{"compound": "Cs1 Se1 Te1 U1", "space_group": "R-3m, no. 166", "method": "DFT (PBE)", "net spin moment [μB/atom]": 0.8}
{"compound": "Bi1 Ir1 O1 S2", "space_group": "Pnma, no. 62", "method": "r2SCAN+D4", "net spin moment [μB/atom]": 0.0}
{"compound": "iron oxychloride", "space_group": "Pmmn, no. 59", "method": "DFT (PBE)", "net spin moment [μB/atom]": 0.0}
{"compound": "SmCrO4", "space_group": "I41/amd", "method": "DFT (PBE)", "remark": "4f moments left out", "net spin moment [μB/atom]": 0.2}
{"compound": "cobalt(II) oxide", "space_group": "P4_2/mnm, no. 136", "method": "r2SCAN+U+rVV10", "net spin moment [μB/atom]": 0.0}
{"compound": "As4 Cs2 Mn7 Te2", "space_group": "Cmm2, no. 35", "method": "r2SCAN+rVV10", "remark": "the magnetic order is undecided", "net spin moment [μB/atom]": 0.3}
{"compound": "K1 Na1 P3", "space_group": "Fmmm, no. 69", "method": "r2SCAN+rVV10", "net spin moment [μB/atom]": 0.0}
{"compound": "Cr1 Na1 Se2", "space_group": "R-3m, no. 166", "method": "DFT (PBE)", "net spin moment [μB/atom]": 0.8, "expt.": "saturation moment per atom 0.75 μB (single crystal, in a saturating field, 2 K, SQUID magnetometry)"}
{"compound": "SbO(AsO4)", "space_group": "C2/c", "method": "DFT (r2SCAN)", "net spin moment [μB/atom]": 0.0}
{"compound": "Na4 Se4 Si1", "space_group": "I-42m, no. 121", "method": "DFT (r2SCAN)", "net spin moment [μB/atom]": 0.0}
{"compound": "bismuth selenochloride", "space_group": "Pnma, no. 62", "method": "r2SCAN+rVV10", "net spin moment [μB/atom]": 0.0}
{"compound": "Be1 C1 F1 K1 O3", "space_group": "P3c1, no. 158", "method": "hybrid DFT (HSE06)", "net spin moment [μB/atom]": 0.0}
{"compound": "potassium tetrafluoroferrate(III)", "space_group": "Pnma, no. 62", "method": "r2SCAN+U+rVV10", "net spin moment [μB/atom]": 0.0}
{"compound": "Cs2NaAlSb2", "space_group": "Ibam", "method": "DFT (PBE)", "net spin moment [μB/atom]": 0.0}
{"compound": "Ge1 Ni1 Te1", "space_group": "Pca2_1, no. 29", "method": "DFT (r2SCAN)", "net spin moment [μB/atom]": 0.0}
{"compound": "Ca2 F8 Np1", "space_group": "I4/mmm, no. 139", "method": "DFT (r2SCAN)", "remark": "the magnetic order is undecided", "net spin moment [μB/atom]": 0.3}
{"compound": "Cu1 H6 K2 Li1", "space_group": "Fm-3m, no. 225", "method": "DFT (r2SCAN)", "net spin moment [μB/atom]": 0.0}
{"compound": "CeNi4In", "space_group": "F-43m", "method": "DFT (r2SCAN)", "remark": "the magnetic order is undecided", "net spin moment [μB/atom]": 0.1}
{"compound": "Li2HgPd2O4", "space_group": "C2/m", "method": "DFT (PBE)", "net spin moment [μB/atom]": 0.0}
{"compound": "CrVO4-type vanadium(III) phosphate", "space_group": "Cmcm, no. 63", "method": "r2SCAN+rVV10", "net spin moment [μB/atom]": 0.0}
{"compound": "Na5 O4 Tl1", "space_group": "Pnc2, no. 30", "method": "DFT (r2SCAN)", "net spin moment [μB/atom]": 0.0}
{"compound": "2H delafossite AuAlO2", "method": "DFT (r2SCAN)", "net spin moment [μB/atom]": 0.0}
{"compound": "As1 Bi1 Cs2 Pd1", "space_group": "P2_1/m, no. 11", "method": "DFT (r2SCAN)", "net spin moment [μB/atom]": 0.0}
{"compound": "Cl1 Fe1 O4 W1", "space_group": "P4/nmm, no. 129", "method": "r2SCAN+rVV10", "net spin moment [μB/atom]": 0.0}
{"compound": "Cu5O2Cl6", "space_group": "P-1", "method": "r2SCAN+rVV10", "net spin moment [μB/atom]": 0.0}
{"compound": "Li2 Si1 Zn1", "space_group": "F-43m, no. 216", "method": "DFT (r2SCAN)", "net spin moment [μB/atom]": 0.0}
{"compound": "F4 Ni5 O8 V2", "space_group": "P-1, no. 2", "method": "r2SCAN+rVV10", "net spin moment [μB/atom]": 0.0}
{"compound": "C2 Cl5 La4", "space_group": "Immm, no. 71", "method": "r2SCAN+rVV10", "net spin moment [μB/atom]": 0.0}
{"compound": "Ba3 Ge1 Hf2 O9", "space_group": "R-3m, no. 166", "method": "r2SCANh", "net spin moment [μB/atom]": 0.0}
{"compound": "CuFeO(AsO4)", "space_group": "Pnnm", "method": "DFT (r2SCAN)", "net spin moment [μB/atom]": 0.0}
{"compound": "La2Ni2O5", "space_group": "C2/c", "method": "DFT (r2SCAN)", "net spin moment [μB/atom]": 0.0}
{"compound": "silver bromide", "space_group": "P6_3/mmc, no. 194", "method": "DFT (r2SCAN)", "net spin moment [μB/atom]": 0.0}